compound	symmetry	system	observed	method	remark	result
Ba1 C2 Fe2	I4/mmm, No. 139	-	-	MACE-MPA-0 (machine-learned potential)	-	atomic volume 14.4 Å^3/atom
MgZnO2	P-4m2	+1% biaxial strain in the (001) plane	-	r2SCAN	-	ε_zz (z normal to the (001) plane) -1.647 %
Ga2Al2B3P7	Imm2	-	-	r2SCAN	doubtful	effective mass of electrons 0.35 mₑ
Hf1 In1 Ti2	Pmmm, No. 47	-	-	LDA	-	E_form -0.15 eV/atom
Pd3 Pt1 Te4	C2/m, No. 12	-	-	PBEsol	-	DOS within ~0.4 eV of E_F 0.517 states/eV per atom; G_VRH 22.66 GPa; Hill-averaged Young's modulus 63.97 GPa; maximum phonon frequency at Γ (simulation cell) 179.9 1/cm; formation energy referenced to the P63/mmc phases of PdTe and PtTe -4.718 meV/atom; polycrystalline Poisson's ratio ν (Hill average) 0.412
Be1 S1	P-3m1, No. 164	(0001) plane strained biaxially by -2%	-	PBEsol+D3(BJ)	-	E_strain 8.687 meV/atom; average in-plane stress (tensile positive) -4.872 GPa
B11 TiAu	P4/nmm, No. 129	-	-	vdW-DF3-opt2	without LO-TO splitting	highest Γ-point phonon frequency 284 1/cm
ordered GaAs₀.₄Sb₀.₆	Imm2, No. 44	-	-	GAM	-	E_form -0.21 eV/atom
Cu1 Nb1 O3	C2/m, No. 12	(001) plane strained biaxially by -2%	unstrained Cu1 Nb1 O3 (C2/m): volume = 13.54 Å³/atom (diffraction)	r²SCAN+rVV10+SOC	-	atomic volume 12.9 Å^3/atom
Mg1 Zr3	P6₃/mmc, No. 194	-	-	r2SCAN	doubtful	300 K lattice-scattering resistivity in the basal plane 136.5 μΩ-cm; phonon-limited resistivity along the c axis at 300 K 114.6 μΩ-cm; e-ph coupling constant 0.994; electron mean free path at 300 K 1.286 nm
S4 Se4 Ta1 Ti3	P3m1, No. 156	-	-	rVV10	without LO-TO splitting	highest Γ-point phonon frequency 355 1/cm
Ge2 Ir2 Mg1 Y1	P-3m1, No. 164	-	-	SevenNet-0 (machine-learned potential)	-	K_0 129 GPa
Al3 Ir4 W1	P4/mmm, No. 123	-	-	HSE12+SOC	-	atomic volume 13.5 Å^3/atom
PtNi2Si4	R-3m	at 3 GPa	-	HSE06	-	atomic volume 13.3 Å^3/atom
CSi11	P-4m2	-	-	PBEsol	-	E_form 0.14 eV/atom
MgTe	Fm-3m	-	MgTe (phase not stated): zone-centre TO phonon = 235 cm⁻¹ (300 K, Raman spectroscopy)	r2SCAN	without LO-TO splitting	highest Γ-point phonon frequency 145 1/cm